First-principles data

crystal & space group & functional & average volume per atom [Å^3/atom] & measured \\
\hline
intermetallic Pt3Ga3Sn4 & Im-3m & DFT-r2SCAN & 20.1 & - \\
intermetallic ScZrPt2In & P42/mnm & DFT-r2SCAN & 19.2 & - \\
Mg(N3)2 (magnesium azide) & P2/m & DFT-r2SCAN & 15.3 & - \\
KCo2Te2 & I4/mmm & DFT-PBE & 24.1 & - \\
K2MnBr6 & I4/m & DFT-r2SCAN & 30.3 & - \\
TaRe2B6 & R-3m & DFT-r2SCAN & 9.3 & - \\
KIO3 & R3m & DFT-r2SCAN & 28.6 & KIO3 (P1): volume 17.78 Å³/atom (diffraction) \\
LiTl2LuF6 & Fm-3m & DFT-r2SCAN & 15.2 & - \\